InZn<sub>2</sub>Sb<sub>2</sub>(10-11) surface (P-3m1), film thickness 13.4 Å | r2SCAN meta-GGA | calculated VBM–CBM gap 0.00 eV
Al<sub>2</sub>Ga<sub>3</sub>P<sub>4</sub>Sb (Cm) | HISS | calculated VBM–CBM gap 1.66 eV
V<sub>2</sub>Sr<sub>3</sub>O<sub>8</sub>(100) surface (C2), film thickness 13.1 Å | DFT (PBEsol) | calculated VBM–CBM gap 3.09 eV; vs experiment: bulk V2Sr3O8 (R-3m): band gap = 3.75 eV (powder, UV-vis diffuse reflectance)
Cd<sub>3</sub>Mg<sub>2</sub>S<sub>5</sub> (Imm2) | HSE06 hybrid DFT | calculated VBM–CBM gap 2.72 eV